Formula	Symmetry	Case	Theory	Remark	Result	measured
KCl	-	tellurium-for-chlorine substitution (Te_Cl), on 1 of 16 sublattice sites	PBEsol	doubtful	largest on-site spin moment 0.585 μB	-
LaSO	Cmce	nitrogen-for-sulfur substitution (N_S), N doping level: 12.5%	PBEsol	-	largest on-site spin moment 0.317 μB	-
Ba₂FeNbO₆	P4/mmm	-	HSE06	not the ground state	largest on-site spin moment 4.214 μB	-
Ga₃Al₂P₅	Cm	neutral vacant phosphorus site (Va_P) (site 2 of 5), 30-atom simulation cell	r2SCAN	-	largest on-site spin moment 0.080 μB	-
soluble anhydrite (CaSO₄)	P6₂22	neutral vacant sulfur site (Va_S), 36-atom simulation cell	PBEsol	doubtful	largest on-site spin moment 0.553 μB	-
MnCoF₄(100) surface	Cmmm	film thickness 10.1 Å	r²SCANh	not the ground state	largest on-site spin moment 4.262 μB	-
MgMn₃F₈	Immm	-	r2SCAN	-	largest on-site spin moment 4.621 μB	-
Ti₂Cl₃IBr₂	Pm	-	optB88-vdW	-	largest on-site spin moment 0.000 μB; mixing enthalpy with respect to Pm Ti₂Cl₃I₃ and Pm Ti₂Cl₃Br₃ 1.777 meV/atom	-
FeAlF₅(100) surface	Immm	film thickness 3.6 Å	PBEsol	-	largest on-site spin moment 3.233 μB	-
RuFeCl₆	R3	-	rev-vdW-DF2	-	largest on-site spin moment 3.644 μB	-
Sr2NiMoO6	I4/m	-	PW91	-	largest on-site spin moment 1.595 μB	ordered moment 1.92 μB (for Ni, 2 K, neutron powder diffraction)
YInAlN3	P3m1	Si substituting for N (next to 3 Al and 3 Y), 1 in 12	r2SCAN	-	largest on-site spin moment 0.145 μB	-
Rb2ZnNiCl6	P-3m1	-	r2SCAN	-	largest on-site spin moment 1.594 μB	-
IrFe₂Ni	P4/mmm	-	PBE	-	largest on-site spin moment 2.726 μB	-
Mn₂ZnS₃(001) surface	Immm	film thickness 16.0 Å	HSE03	not the ground state	largest on-site spin moment 4.331 μB	-
TiCrCl₆	R3	2D slab, number of layers: 1	rev-vdW-DF2	-	largest on-site spin moment 2.987 μB	-
NaFeAs	P4/nmm	-	TPSS	-	largest on-site spin moment 1.964 μB	ordered moment 0.1 μB (for Fe, roughly, in the orthorhombic phase that forms on cooling)
MnBi₂S₂Te₂	R3m	-	LDA	-	largest on-site spin moment 4.605 μB	-
BiI3-type FeCl₃	-	2D slab, number of layers: 1	optB88-vdW	not the ground state	largest on-site spin moment 3.842 μB	-
MnSe	R3̄m	-	PBE	-	largest on-site spin moment 4.058 μB	-
Bi2FeAlO6	R3	-	PBE	-	largest on-site spin moment 3.931 μB	-
MnS	R-3m	-	PBEsol	-	largest on-site spin moment 4.487 μB	MnS (α, Fm-3m): ordered moment 5 μB (for Mn, low temperature, neutron diffraction)
grattarolaite (Fe₃PO₇)	R3m	-	LDA	not the ground state	largest on-site spin moment 4.159 μB	ordered moment 4.14 μB (rhombohedral, for Fe, neutron powder diffraction)
MoCrS₂Se₂	P3m1	neutral vacant chromium site (Va_Cr), 24-atom simulation cell	LDA	-	largest on-site spin moment 0.867 μB	-
HfTiNbVO8	Pm	-	r2SCAN	-	largest on-site spin moment 1.716 μB	-
WMo3S8	Pmm2	Bi substituting for Mo (site 2 of 3), 1 in 6	r²SCAN+rVV10	-	largest on-site spin moment 0.257 μB	-
CaMnF₄	I4/mcm	-	r2SCAN	-	largest on-site spin moment 4.218 μB	-
La₃VO₆	P6̄2m	-	HSEsol	-	largest on-site spin moment 1.800 μB	-
InGaAl2O6	R3	Zn substituting for Ga, 1 in 4	PBE	-	largest on-site spin moment 0.083 μB	-
MgCuO₃	R3̄	-	r²SCAN+D3(BJ)	-	largest on-site spin moment 0.537 μB	-
CsNiCl₃	P6₃/mmc	-	HSE06	-	largest on-site spin moment 1.650 μB	ordered moment 1.1 μB (for Ni, neutron diffraction)
CsFeS₂	Imm2	-	r2SCAN	-	largest on-site spin moment 3.268 μB	-